Calculated properties

triclinic AgCo9Cu2 (P-1, triclinic), ordered, space group P-1, 50% unlike pairs by HSE06 hybrid DFT → net magnetic moment μ 1.43 μB/atom
tetragonal Rh2ScTe2Yb (P-4m2, tetragonal), under biaxial strain of -0.5% in the (001) plane by r2SCAN meta-GGA (remark: doubtful: two programs disagree under PBEsol) → density of states within about 0.2 eV of the Fermi energy 0.529 states/eV per atom
hexagonal GaSiTa6 (P-6m2, hexagonal) by DFT (PBEsol) (remark: doubtful: two programs disagree under PBEsol) → extinction coefficient κ (λ = 589 nm) 3.156
tetragonal Fe2NbNi5 (I4/mmm, tetragonal), in the CrFe2Ni5 lattice by rev-vdW-DF2 → calculated band gap 0.00 eV
monoclinic Ca2Cu2Hg3 (C2/m, monoclinic) by r2SCAN meta-GGA → E_f -0.28 eV/atom
orthorhombic O6Sb2Te (Ccce, orthorhombic) by DFT-LDA → electron effective mass 0.56 m₀
Ba2Pd3 (R-3m) by vdW-DF (remark: doubtful: it includes the strain energy of another functional's geometry) → E_f -0.68 eV/atom
triclinic CsHg (P-1, triclinic) by HSE06 hybrid DFT → bulk elastic modulus 5 GPa
AgPd2Zn (P4/mmm), started as P4/mmm by optB88-vdW → calculated band gap 0.00 eV
trigonal Ag2C2MgO6 (P-3, trigonal) by r²SCAN+rVV10 → ρ 4.683 g/cm³, average nearest-neighbour interatomic distance 1.550 Å, lattice parameter a 5.062 Å, unit-cell edge length c 5.753 Å, average distance from the Mg site to its 6 nearest neighbors 2.075 Å
rhombohedral Hf2Mn3Mo (R-3m, rhombohedral) by optPBE-vdW → density of states within about 0.2 eV of the Fermi energy 0.852 states/eV per atom, spin polarization near EF 26.68 %, largest atomic spin magnetic moment 1.219 μ_B
monoclinic Cr2Cu2S6Sb (C2/m, monoclinic), 120° magnetic spiral by WC → net magnetic moment μ 0.00 μB/atom
rhombohedral BeCd3S2Se2 (R3m, rhombohedral), in the BeZn3S2Se2 lattice by GW (G0W0 from r²SCAN) → calculated minimum vertical band gap 2.631 eV
hexagonal lead disulfide (PbS2) (P6_3mc, hexagonal), in the SnS2 lattice by DFT-LDA (remark: doubtful: the gap is so narrow that the bands may be crossed or inverted) → calculated band gap 0.06 eV
magnesium titanium trioxide perovskite (Pnma, orthorhombic) by evGW@r²SCAN → absorption edge at α = 10 μm⁻¹ 5.218 eV, R(589 nm) 13.46 %, refractive index at 589 nm 2.159, extinction coefficient κ (λ = 589 nm) 0.000, refractive index at 193 nm 2.925, extinction coefficient κ (λ = 193 nm) 1.428 [experimental value: MgTiO3 (geikielite (hexagonal), R-3): refractive index = 2.19 (mean index)]
SnSSe (Pmn21) by MACE-MPA-0+D3(BJ) (machine-learned potential) → atomic volume 23.8 Å³/atom
tetragonal Ag2Co4NbTi (P-4m2, tetragonal) by TM → density of states within about 0.2 eV of the Fermi energy 0.481 states/eV per atom, spin polarization near EF -76.00 %, largest atomic spin magnetic moment 0.489 μ_B
orthorhombic ordered MgS0.25Se0.75 (Amm2, orthorhombic), under biaxial strain of +3.6% in the (001) plane by r2SCAN meta-GGA → atomic volume 25.6 Å³/atom
tetragonal BaO6SnTiZr (P4mm, tetragonal) by r2SCAN meta-GGA → E_f -3.03 eV/atom
trigonal ordered HfS1.2Te0.8 (P3m1, trigonal), under biaxial strain of +0.75% in the (0001) plane by HSE06+D3(BJ) → calculated band gap 0.24 eV
orthorhombic Co5Nb (Cmmm, orthorhombic), collinear AFM, moments changing sign from one (100) plane to the next by r2SCAN meta-GGA → density of states within about 0.4 eV of the Fermi energy 1.209 states/eV per atom, largest atomic spin magnetic moment 1.436 μ_B
orthorhombic FeNiPd (Amm2, orthorhombic) by AM05 → density of states within about 0.2 eV of the Fermi energy 0.820 states/eV per atom, spin polarization near EF -68.57 %, largest atomic spin magnetic moment 2.950 μ_B
hexagonal Au5In (P-62m, hexagonal) by SevenNet-l3i5 (machine-learned potential) → bulk elastic modulus 114 GPa
orthorhombic chromium diantimonide (CrSb2) (Pnn2, orthorhombic) by MACE-MPA-0 (machine-learned potential) → atomic volume 22.9 Å³/atom [experimental value: CrSb2 (Pnnm): volume = 22.59 Å³/atom (diffraction)]